Computed values

When La₃Al₁₅Ti₅O₃₇ (space group Cc) is calculated with DFT-PBEsol, the mean atomic volume is 10 Å3/atom. In experiments on La3Al15Ti5O37 (Cc), the volume is 9.93 Å³/atom (293 K, diffraction).
We ran BLYP on HfTiRhAg3 (space group P4mm) and found that its mean atomic volume is 18 Å3/atom.
We ran DFT-PBEsol on Y₂Sc₂BiTe₃ (space group Cmmm) and found that its mean atomic volume is 27 Å3/atom.
When FeCuNi₃ (space group Imm2) is calculated with PET-OMat-S (machine-learned potential), the mean atomic volume is 11 Å3/atom.
When Ti₄GeC₂Se (space group P6̄m2) is calculated with PET-MAD-S 1.6 (machine-learned potential), the mean atomic volume is 13 Å3/atom.
When Mg₄S₂I₃Br (space group Cm) is calculated with PBEsol+D3, the mean atomic volume is 25 Å3/atom.
We ran PET-OMat-S (machine-learned potential) on Fe₃CoPtNi (space group P4mm) and found that its mean atomic volume is 12 Å3/atom.
When MgErIr₄ (space group F4̄3m) is calculated with HSE12s, the mean atomic volume is 17 Å3/atom.
We ran r2SCAN+rVV10 on Sn2H2Cl4 (space group P21/c) (at 2 GPa) and found that its mean atomic volume is 22 Å3/atom.
When Ag₄Cu₃Al (space group I4/mmm) (uniaxial strain ε = +1.2% along [001]) is calculated with DFT-PBEsol, the mean atomic volume is 14 Å3/atom.
We ran DFT-PBEsol on Mg₃ZnPb₂S₄Se₂ (space group P1) ((001)-plane biaxial strain: -0.75%) and found that its mean atomic volume is 26 Å3/atom.
We ran HSE12s on Ta₃NbW₂Ru₂ (space group Pmm2) and found that its mean atomic volume is 16 Å3/atom.
We ran DFT-PBEsol on SrZn₅ (space group F4̄3m) and found that its mean atomic volume is 18 Å3/atom. In experiments on SrZn5 (Pnma), the volume is 19.59 Å³/atom (diffraction).
When MnCo₃Ga₂ (space group P3̄m1) (at p = 1.5 GPa) is calculated with DFT-r2SCAN, the mean atomic volume is 11 Å3/atom.
We ran DFT-r2SCAN on TaFe₂B (space group Cmcm) and found that its mean atomic volume is 11 Å3/atom.
When Li5CoSeO2 (space group P4/mmm) is calculated with MACE-MPA-0 (machine-learned potential), the mean atomic volume is 14 Å3/atom.